Computed values

| compound | symmetry | theory | result | measured |
|---|---|---|---|---|
| Rb2CrF6 | C2/m | r2SCAN+rVV10 | mean atomic volume 15.1 Å3/atom | Rb2CrF6 (Fm-3m): volume 17.20 Å³/atom (diffraction) |
| Ni7O8 | No. 225 | r²SCAN | highest magnetic moment on any atom 1.57 μ_B; μ_0M_s 0.00 T; FM stabilisation energy against the most favourable competing order -168 meV per magnetic atom | - |
| VIn3F6 | No. 1 | r2SCAN+U | density ρ 4.70 g/cm³; formation energy with respect to competing phases 52 meV atom⁻¹ | - |
| PdLi2K2H4 | No. 139 | r²SCAN | density ρ 2.56 g/cm³; formation energy with respect to competing phases 41 meV atom⁻¹; cohesive energy per atom 2.38 eV per atom | - |
| FeOF (iron oxyfluoride) | No. 31 | GGA-PBEsol | enthalpy of formation -1.69 eV per atom | - |
| LiKSi2O5 | No. 4 | GGA-PBE | mean atomic volume 13.7 Å3/atom | volume 12.99 Å³/atom (150 K, diffraction) |
| NiCsO2 | No. 122 | PBE+U | enthalpy of formation -1.02 eV per atom | - |
| Eu3(BO3)2 | R-3m | r²SCAN | mean atomic volume 13.7 Å3/atom | Eu3(BO3)2 (R-3c): volume 13.54 Å³/atom (diffraction) |
| Bi2CdSr | No. 139 | HSE | calculated bandgap energy 0.00 eV | - |
| WMnI5 | No. 67 | r2SCAN+U+rVV10 | highest magnetic moment on any atom 4.49 μ_B; μ_0M_s 0.00 T; FM stabilisation energy against the most favourable competing order -111 meV per magnetic atom | - |
| WFeHg2O6 | No. 1 | r2SCAN+U | total magnetic moment per atom 0.00 μB per atom | - |
| zircon-type NbBO4 | - | GGA-PBE | G-modulus 144 GPa; modulus of elasticity in tension 363 GPa | - |